Compound	Space group	Case	Functional	Remark	Result	experiment
triclinic Li3BP2O8	P-1, No. 2	element: Li, temperature: 600, vacancies: 2	PET-MAD, by classical dynamics	perhaps an upper limit	log₁₀ D*(Li) (value or upper bound, 600 K, 2% Li vacancies, uMLIP MD) -6.80 cm²/s	-
TiVO4	P2/c	-	r2SCAN+U	-	E_form -2.85 eV per atom	-
rhombohedral BiCa3O6	R-3, No. 148	-	r2SCAN meta-GGA	-	magnetic moment per atom 0.10 μB per atom	-
cubic Ir2Ca2O7	Fd-3m, No. 227	compare: mixture	RPBE	-	bandgap computed using the RPBE functional 0.00 eV	-
hexagonal W2N3	P63/mmc, No. 194	-	r2SCAN meta-GGA	-	volume per atom 11.5 Å³ per atom	-
Mg3(BO3)(OH)2F	P21/m	-	the RPA on the volume (on r2SCAN's orbitals)	-	RPA equilibrium volume 8.98 Å³ per atom	-
Mn2Co3Si	Cmmm	-	PBEsol+DMFT at 600 K with a fixed double counting, paramagnetic	-	DMFT bandgap Eg in the PM phase 0.0 eV; maximum DMFT instantaneous local moment √⟨m_z²⟩ 3.66 μB; maximum persistent local moment μ_loc (one Cartesian component, paramagnetic DMFT) 3.48 μB	-
triclinic Fe32O35	P1, No. 1	-	r2SCAN+U	-	B0 159 GPa	-
tetragonal VHfGe (1 1 2) surface	I4/mmm, No. 139	-	DFT (PBEsol)	-	vacuum work function 4.36 eV	-
orthorhombic SnLa3Si	Cmmm, No. 65	-	r2SCAN meta-GGA	-	volume per atom 31.2 Å³ per atom	-
B1 SrTe	-	-	r2SCAN meta-GGA	-	B0 35 GPa	bulk modulus = 40 GPa (powder, high-pressure X-ray diffraction)
orthorhombic Ru5MnTi6 (1 0 0) surface	Immm, No. 71	no spin	r2SCAN meta-GGA	-	surface energy 2.90 J/m^2	-
cubic BaPo	Fm-3m, No. 225	-	r2SCAN+rVV10	-	energy of the zinc blende (B3) polymorph relative to this phase 389 meV/atom	-
monoclinic TiO5S (0 1 0) surface	C2/c, No. 15	-	r2SCAN meta-GGA	-	valence band maximum below the vacuum level 8.36 eV	-
tetragonal NbCuAg2Te4	P-42m, No. 111	-	r2SCAN+rVV10	-	volume per atom 29.6 Å³ per atom	-
baryte (BaSO4)	-	-	diffusion Monte Carlo on cohesion (with LDA's fixed nodes)	-	cohesive energy E_coh from diffusion quantum Monte Carlo 5.09 eV per atom	cohesive energy = 2929 kJ/mol, or 5.06 eV per atom (298 K, enthalpy of atomisation at 298.15 K)
orthorhombic RhTaGe (1 0 1) surface	Pnma, No. 62	-	r2SCAN meta-GGA	-	vacuum work function 4.36 eV	-
Er3Fe2Si3	Cmcm	(010) surface	r2SCAN meta-GGA	-	surface energy 1.16 J/m^2	-
triclinic MoMgO4	P-1, No. 2	-	HSE06 hybrid DFT	-	computed energy band gap 3.99 eV	MoMgO4 (C2/m): optical gap = 4.97 eV (the energy at which the edge's Urbach tails converge, from 100 to 500 K, by optical absorption, on a single crystal)
tetragonal HgNa2GeSe4	I-4, No. 82	-	r2SCAN meta-GGA	-	volumetric mass density 4.56 g/cm³; decomposition energy ΔEd (compound minus competing phases) 24 meV/atom; cohesion energy 2.79 eV per atom	-
monoclinic Pd5Mg2	C2/c, No. 15	-	r2SCAN meta-GGA	-	E_form -0.49 eV per atom	-
monoclinic MoP4	C2/c, No. 15	-	r2SCAN meta-GGA	-	E_form -0.40 eV per atom	-
hexagonal SiP	P63/mmc, No. 194	-	HSE06 hybrid DFT	-	computed direct gap Eg^dir 2.50 eV	SiP (Cmc21): band gap = 1.71 eV
monoclinic ZrHfC (3 1 -1) surface	C2/m, No. 12	-	r2SCAN meta-GGA	-	surface energy 1.88 J/m^2	-